Computed values

* InAgSeS (#156), 3/3 superlattice: DFT (r2SCAN) (remark: doubtful: so small a gap may close between the k-points) calculated E$_{g}$ 0.10 eV
* MgSrBa$_{2}$Se$_{2}$S$_{2}$ (#6), 1/1 superlattice: GLLB-SC calculated E$_{g}$ 3.86 eV
* CdCN$_{2}$ (cadmium cyanamide) (#166): DD-PBE0+SOC calculated E$_{g}$ 4.32 eV
* Ge$_{2}$HfZrO$_{6}$ (#7), 2/2 superlattice: hybrid DFT (HSE06) calculated E$_{g}$ 4.71 eV
* Ni$_{2}$ZrGe$_{2}$ (#139): WC calculated E$_{g}$ 0.00 eV
* Mo$_{3}$Ta (#225): AM05 calculated E$_{g}$ 0.00 eV
* Y2FeAu (P4/mmm): hybrid DFT (HSE06) calculated E$_{g}$ 0.00 eV
* CuCo$_{4}$W (#216): DFT (PBEsol) calculated E$_{g}$ 0.00 eV
* InNi$_{2}$Cu$_{2}$Sb (#115), 2/2 superlattice: hybrid DFT (HSE06) calculated E$_{g}$ 0.00 eV
* RuCoFeGe (#216), 1/1 superlattice: HISS calculated E$_{g}$ 0.00 eV
* AlKSb (#12): hybrid DFT (HSE06) calculated E$_{g}$ 0.90 eV
* Co$_{2}$SiGe (#6), 4/4 superlattice: hybrid DFT (HSE06) calculated E$_{g}$ 0.00 eV
* HgAuAgLi$_{2}$Hf (#6), 1/1 superlattice: hybrid DFT (HSE06) calculated E$_{g}$ 0.00 eV
* NiPt$_{2}$Pd$_{2}$Fe$_{3}$ (#129), 2/2 superlattice: HSE12 calculated E$_{g}$ 0.00 eV
* RuNb$_{5}$SiGe (#115), 2/2 superlattice: rev-vdW-DF2 calculated E$_{g}$ 0.00 eV
* Pd$_{4}$AlHfCd$_{2}$ (#123), 1/1 superlattice: DFT (PBEsol) calculated E$_{g}$ 0.00 eV
* BiCuSr$_{2}$ (#225): rMGGAC (remark: doubtful: the run may have ended in a false, metastable or unconverged electronic or spin state) calculated E$_{g}$ 0.37 eV
* Zn$_{2}$SiGeP$_{2}$Sb$_{2}$ (#1), 1/1 superlattice: DFT-LDA (remark: doubtful: the result may owe much to the strain of another method's geometry) calculated E$_{g}$ 0.50 eV
* CsRbH2Te2 (Pm), 1 + 1 superlattice: DFT (PBEsol) calculated E$_{g}$ 2.28 eV
* Sn$_{2}$Ge$_{2}$SSe$_{3}$ (#6), 2/2 superlattice: GW (G0W0@PBEsol) calculated E$_{g}$ 0.76 eV
* RuPd (#187), 1/1 superlattice: N12 calculated E$_{g}$ 0.00 eV
* Mo$_{2}$Nb (#164): hybrid DFT (HSE06) calculated E$_{g}$ 0.00 eV
* CoSi (Pmmn): AM05 calculated E$_{g}$ 0.00 eV
* SnGeO$_{4}$ (#65): DD-RSH-CAM calculated E$_{g}$ 4.35 eV
* B1 potassium bromide: DFT (r2SCAN) calculated E$_{g}$ 5.07 eV; vs measured: band gap 7.4 eV
* Y$_{2}$SrSe$_{2}$S$_{2}$ (#10), 3/3 superlattice: hybrid DFT (HSE06) calculated E$_{g}$ 2.26 eV
* TlSb$_{2}$ (#191): WC calculated E$_{g}$ 0.00 eV
* Hg$_{2}$CuBSe$_{2}$S$_{2}$ (#5), 1/1 superlattice: hybrid DFT (HSE06) calculated E$_{g}$ 0.89 eV
* Ta$_{2}$LiNaO$_{6}$ (#146), 1/1 superlattice: WC calculated E$_{g}$ 3.34 eV
* CoPt$_{2}$ (#139): DFT (PBEsol) calculated E$_{g}$ 0.00 eV
* Sn$_{4}$K$_{4}$As$_{2}$SbP (#8): hybrid DFT (HSE06) calculated E$_{g}$ 0.87 eV
* Zr2Pd4ZnGa (P-3m1), 1 + 1 superlattice: MVS calculated E$_{g}$ 0.00 eV